DFT results

CaSnO3 [Pnma] / vdW-DF-cx / bulk modulus K 154 GPa; vs experimental value: bulk modulus 163 GPa
layered LiCoO2 [R-3m], structure optimized with r2SCAN+U / RPA (remark: Reuss's bound; only a stand-in for this quantity) / bulk modulus K 149 GPa; vs experimental value: bulk modulus 149 GPa (powder, high-pressure X-ray diffraction)